First-principles data

* Co2N [P42/mnm]: PET-OMat-S (machine-learned potential) volume per atom 9.2 A^3/atom [experiment: Co2N (Pnnm): volume 9.52 Å³/atom (diffraction)]
* GaAlHgNi3 [Pmmm], under biaxial strain of +0.5% in the (001) plane: r2SCAN meta-GGA volume per atom 13.0 A^3/atom
* L10 NiFe, under 2 GPa pressure: r2SCAN meta-GGA volume per atom 11.0 A^3/atom [experiment: NiFe (P4/mmm) at ambient pressure: volume 11.49 Å³/atom (diffraction)]
* Cu5Ni2Al [C2/m], under 15 GPa pressure: r2SCAN meta-GGA volume per atom 10.6 A^3/atom
* SnSrO3 [Imma]: HSE06 hybrid DFT volume per atom 13.2 A^3/atom [experiment: SnSrO3 (Pnma): volume 13.13 Å³/atom (diffraction)]
* Ba3Mg2Cu2Bi4 [P-3m1], -2% biaxial strain in the (0001) plane: r2SCAN meta-GGA volume per atom 31.4 A^3/atom
* Ir2CoLa6Ba3 [P-31m]: MACE-MPA-0 (machine-learned potential) volume per atom 39.2 A^3/atom
* ZrSeTe [C2/m], uniaxial strain ∥ [010]: +0.8%: r²SCAN+D3(BJ) volume per atom 28.6 A^3/atom
* La2IrIn8 [P4/mmm], +2% uniaxial strain along [110]: r2SCAN meta-GGA volume per atom 25.5 A^3/atom [experiment: unstrained La2IrIn8 (P4/mmm): volume 24.79 Å³/atom (293 K, diffraction)]
* AlGa2B2N5 [Imm2]: DFT (PBEsol) volume per atom 8.8 A^3/atom
* C13H11Br2N2Sb [Cm], -1% biaxial strain in the (001) plane: PET-MAD-S 1.6 (machine-learned potential) volume per atom 13.1 A^3/atom [experiment: unstrained C13H11Br2N2Sb (Cm): volume 12.23 Å³/atom (120 K, diffraction)]
* MnGeSe4 [C2/m]: rVV10 volume per atom 22.0 A^3/atom